With DFT (r2SCAN), we obtain for sodium manganese dioxide (P2/c, #13) (+1.5% uniaxial strain along [001]) a largest spin moment on one atom of 3.622 μB. Experiment gives unstrained NaMnO2 (C2/m) an ordered moment of 2.92 μB (for Mn, neutron powder diffraction).